| Formula | Symmetry | System | Theory | Remark | Result | experimental value |
|---|---|---|---|---|---|---|
| 2H-SnS2 | P-3m1 | - | revPBE | it relaxed far from the starting structure; from a calculation that gave no moduli | C11 77.6 GPa; C12 18.9 GPa; C13 0.0 GPa; C33 0.2 GPa; C44 0.2 GPa; C66 29.3 GPa | C33 = 39 GPa (2H (also labelled 1T), trigonal berndtite, single crystal, 295 K, rho*v_L^2 from time-domain Brillouin scattering velocity) |
| antifluorite K2Se | Fm-3m | - | B3LYP | - | volume 39.3 A^3/atom | volume = 37.69 Å³/atom (diffraction) |
| CdI2-type MgI2 | P-3m1 | - | DFT-r2SCAN | - | volume 36.2 A^3/atom | volume = 34.18 Å³/atom (150 K, diffraction) |
| Ni2ZrAl | Fm-3m | - | HSE06+D3 | - | volume 13.5 A^3/atom | - |
| CaZnOS | P63mc | on the r2SCAN structure | DD-RSH-CAM with spin-orbit coupling | - | theoretical E_gap 4.94 eV | optical gap = 4.5 eV (the peak of the host exciton's band, not its onset, at 10 K, by luminescence excitation spectroscopy, on a powder) |
| As1 Cl1 Hg3 S4 | P63mc, no. 186 | - | MS2 | - | theoretical min. direct gap 2.14 eV | - |
| full-Heusler Co2FeSi | - | - | B3LYP | - | E_f -0.32 eV per atom | formation enthalpy = -154 kJ/mol (powder, 298 K, high-temperature direct synthesis calorimetry) |
| Ba3Cr2O8 | R-3m | - | r2SCAN+rVV10 | in its own antiferromagnetic order | magnetic moment 0.00 μB/atom | - |